crystal, space group, system, functional, remark, result, experimental value
Ba3SrSb2O9, "P-1, no. 2", -, r²SCAN, -, G 32 GPa; Young's modulus 85 GPa, -
cubic Laves phase LaAl2, Fd-3m, -, the RPA on formation and cohesion (on r2SCAN's orbitals), -, ΔE_f^RPA -0.54 eV atom⁻¹, "formation enthalpy -36.1 kcal/mol, or -0.522 eV/atom (298 K)"
Sr2BN2F, "Pnma, no. 62", -, r2SCAN+rVV10, -, computed E_gap 3.02 eV, -
CaPbZr2O6, "P1, no. 1", -, r2SCANh, -, cell volume per atom 13.7 Å³ per atom, -
TiReSi, "P-62m, no. 189", -, r²SCAN, -, volumetric mass density 10.17 g/cm^3; decomposition energy ΔE_d (compound minus competing phases) -222 meV per atom; cohesive energy 6.42 eV atom⁻¹; electronic density of states at the Fermi level N(E_F) 0.21 per eV per atom, -
Na3CrF6, "P2_1/c, no. 14", -, "PBEsol+DMFT at 600 K, paramagnetic", -, largest equal-time local moment along one axis in DMFT 3.02 μB; largest dynamically screened local magnetic moment along a single axis in the paramagnetic phase (DMFT) 2.93 μB, -
TeCl, "C2/m, no. 12", -, diffusion Monte Carlo on cohesion (with LDA's fixed nodes), -, DMC cohesive energy 2.20 eV atom⁻¹, -
LuBi(BO3)2, R-3, -, r²SCAN, -, G 58 GPa; Young's modulus 153 GPa, -
FeNi8, "P-31m, no. 162", -, r²SCAN, -, cell volume per atom 10.6 Å³ per atom, -
beta-Mn2V2O7, C2/m, -, r2SCAN+U, -, E_f -2.33 eV atom⁻¹, -
C14H12N4S2F2, P-1, -, G0W0 with the Bethe-Salpeter equation (from r2SCAN), -, computed E_g^opt (G0W0+BSE) 3.93 eV; G0W0-BSE energy of the first direct exciton 3.94 eV; computed E_b of the optical-gap exciton 1.30 eV; first singlet exciton binding energy using G0W0 levels 1.30 eV, -
BaSr2(PO4)2, "R-3m, no. 166", -, HSE, -, computed direct gap E_g^dir 7.50 eV; volumetric mass density 4.78 g/cm^3; decomposition energy ΔE_d (compound minus competing phases) 13 meV per atom, -
Co10Ge3O16, "R-3m, no. 166", -, HSE, -, E_f -1.59 eV atom⁻¹, -
ZrTiAs, "I4/mmm, no. 139", -, derived from r2SCAN and from the RPA on formation and cohesion (on r2SCAN's orbitals), -, absolute difference between the RPA and DFT formation energies 0.05 eV atom⁻¹, -
CdGaSbS, "R3m, no. 160", -, HSE, -, computed E_gap 0.87 eV, -
TlScS2, "P6_3/mmc, no. 194", -, HSE, -, computed direct gap E_g^dir 2.68 eV, -
NaSrAsS4, Ama2, -, r2SCAN+rVV10, -, cell volume per atom 24.5 Å³ per atom, -
ScTi2Ga4, "I4/mmm, no. 139", (1 1 0) facet, r²SCAN, -, γ_surf 1.61 J/m^2, -
K2P, "R-3m, no. 166", -, HSE, -, computed E_gap 0.63 eV, -
TiGeO4, "P2/c, no. 13", -, HSE, -, computed E_gap 3.94 eV, -
tetragonal double perovskite Sr2GaSbO6, -, -, r²SCAN, -, computed E_gap 2.25 eV, "band gap 3.52 eV (powder, 295 K, diffuse reflectance)"
Heusler Co2ZrSn, Fm-3m, -, r²SCAN, -, net magnetic moment μ 0.50 μ_B/atom, saturation moment per atom 0.4525 μB
InV2O6, "P-1, no. 2", -, r²SCAN, the magnetic order is undecided, highest magnetic moment on any atom 0.65 μB; saturation magnetic polarisation J_s 0.113 T; E(lowest non-FM order) − E(FM) 0.0 meV per magnetic atom, -
Y4Ni2Zn3, "Cmmm, no. 65", -, r²SCAN, -, volumetric mass density 5.95 g/cm^3; decomposition energy ΔE_d (compound minus competing phases) 24 meV per atom; cohesive energy 3.74 eV atom⁻¹; electronic density of states at the Fermi level N(E_F) 0.65 per eV per atom, -